{"formula": "Ga4SbAs2P", "sg": "P-42m", "xc": "PBE+D3", "remark": "doubtful", "elastic stiffness constant C44 [GPa]": 46.46, "Poisson's ratio (Hill)": 0.241, "empirically predicted hardness HV [GPa]": 5.747, "vL (polycrystal) [km/s]": 4.726, "transverse acoustic velocity vT in polycrystalline form [km/s]": 2.762, "ΘD (elastic) [K]": 315.3}
{"formula": "KMgAs", "sg": "P4/nmm", "xc": "PW91", "theoretical direct band gap [eV]": 1.197}
{"formula": "TiW", "sg": "Cmmm", "case": "+3.6% shear strain between [010] and [100]", "xc": "PBEsol", "theoretical energy gap [eV]": 0.00}
{"formula": "NbReSi4", "sg": "C2/m", "case": "+1.6% biaxial strain in the (001) plane", "xc": "PBE", "electronic DOS in a window of about ±0.2 eV centered on the Fermi energy [states/eV per atom]": 0.208, "E(ε) − E(0) [meV per atom]": 9.465, "direction-averaged in-plane stress σip (positive for tension) [GPa]": 6.755}
{"formula": "Sn3S5Se", "sg": "P3m1", "xc": "PET-OMat-S+D3(BJ) (machine-learned potential)", "formation energy per atom [eV/atom]": -0.51}
{"formula": "WMoN2", "sg": "P3m1", "case": "-1% biaxial strain in the (0001) plane", "xc": "PBE", "a-axis lattice constant [Å]": 5.675, "lattice parameter c [Å]": 5.757, "density [g/cm^3]": 12.73, "mean NN distance [Å]": 2.154, "minimum first-shell distance around N [Å]": 2.137, "maximum distance from N to its first-shell neighbors [Å]": 2.229}
{"formula": "Ge5C3", "sg": "P-43m", "xc": "PET-MAD-S 1.6 (machine-learned potential)", "volume [Å³/atom]": 14.4}
{"formula": "RbPbI2Br", "sg": "P4/mmm", "case": "at 1.5 GPa", "xc": "r²SCAN", "remark": "doubtful", "enthalpy with the Pmmm phase taken as zero [meV per atom]": 15.64}
{"formula": "Sr2NbTiO6", "sg": "P4/mmm", "xc": "LDA", "volume [Å³/atom]": 12.2}
{"formula": "Co12Ni8B6Sb3", "sg": "Fm-3m", "xc": "PBE", "net magnetization [Bohr magnetons per atom]": 0.47}
{"formula": "Ga2SbAs", "sg": "P3m1", "case": "P3m1 order with 12% unlike pairs", "xc": "PET-OMat-S+D3(BJ) (machine-learned potential)", "formation energy per atom [eV/atom]": -0.15}
{"formula": "ReSTe", "sg": "P-6m2", "xc": "LAK", "theoretical energy gap [eV]": 0.00}
{"formula": "GST225 (Ge2Sb2Te5)", "sg": "Cm", "case": "-2.4% uniaxial strain along [001]", "xc": "PET-OMat-S (machine-learned potential)", "volume [Å³/atom]": 31.8}
{"formula": "BaAg2O2", "sg": "P-3m1", "xc": "SevenNet-l3i5 (machine-learned potential)", "Hill shear modulus [GPa]": 18.37, "Young's modulus E in the Hill approximation [GPa]": 50.81, "elastic stiffness constant C11 [GPa]": 97.19, "elastic stiffness constant C12 [GPa]": 52.60, "elastic stiffness constant C13 [GPa]": 65.19, "elastic stiffness constant C33 [GPa]": 93.53}
{"formula": "Ca3GeAs", "sg": "Pm-3m", "xc": "MS2", "bulk elastic modulus [GPa]": 34}
{"formula": "Pt6Li6Zn2SnGe", "sg": "Fmm2", "xc": "PBE", "volume [Å³/atom]": 15.0}
{"formula": "palladium monosilicide (PdSi)", "sg": "Pm-3m", "xc": "PW91", "electronic DOS in a window of about ±0.2 eV centered on the Fermi energy [states/eV per atom]": 0.394, "mean carrier speed at the Fermi energy [10⁵ m/s]": 8.471, "Hill shear modulus [GPa]": 20.30, "Young's modulus E in the Hill approximation [GPa]": 58.02, "ΔE relative to P213 [meV per atom]": 98.04, "Poisson's ratio (Hill)": 0.429}
{"formula": "Mo4S3Se5", "sg": "P3m1", "xc": "HSE06@PBE", "theoretical energy gap [eV]": 1.07}
{"formula": "B2 NiMn", "sg": "Pm-3m", "case": "at 1.5 GPa", "xc": "r²SCAN", "electronic DOS in a window of about ±0.2 eV centered on the Fermi energy [states/eV per atom]": 0.501, "mean carrier speed at the Fermi energy [10⁵ m/s]": 4.754, "spin polarization near EF [%]": -39.61, "maximum local spin moment [Bohr magnetons]": 3.817}
{"formula": "HfVCSi", "sg": "R3m", "case": "at 10 GPa", "xc": "PBEsol", "remark": "doubtful: the average over energy may be far from the value at the Fermi level itself, and can even change the other way", "electronic DOS in a window of about ±0.2 eV centered on the Fermi energy [states/eV per atom]": 0.678}
{"formula": "HfPtSe2Te2", "case": "sheet, +1.5% biaxial strain in its plane", "xc": "HSE06@PBE", "remark": "doubtful", "ionization potential [eV]": 5.17}
{"formula": "Cu2NiSn", "sg": "Amm2", "xc": "SevenNet-0 (machine-learned potential)", "Hill shear modulus [GPa]": 27.82, "Young's modulus E in the Hill approximation [GPa]": 78.20}
{"formula": "B2 AgZn", "case": "-2% biaxial strain in the (001) plane", "xc": "PBE", "volume [Å³/atom]": 16.0, "experiment": "unstrained AgZn (Pm-3m): volume = 15.72 Å³/atom (diffraction)"}
{"formula": "MnZnZrO4", "sg": "P4322", "xc": "r²SCAN", "maximum local spin moment [Bohr magnetons]": 4.490}